Ge1 O4 Si1 (space group C2221) was studied in GGA-PBE, where its electron effective mass equals 0.53 m_0.

hexagonal cadmium sulfide (+1.2% axial strain in the [0001] direction) was studied in PBE+D3, where its mean atomic volume equals 25.3 Å3/atom. Experimentally, unstrained CdS (P63mc) has a volume of 25.12 Å³/atom (diffraction).

Within GGA-PBEsol, Fe3Au (space group Pm-3m) is found to have a formation energy from the elements of 0.14 eV atom⁻¹.

Al6 Ni1 O12 Sr2 (space group R-3) was studied in r²SCAN, where its largest on-site spin moment equals 1.690 Bohr magnetons.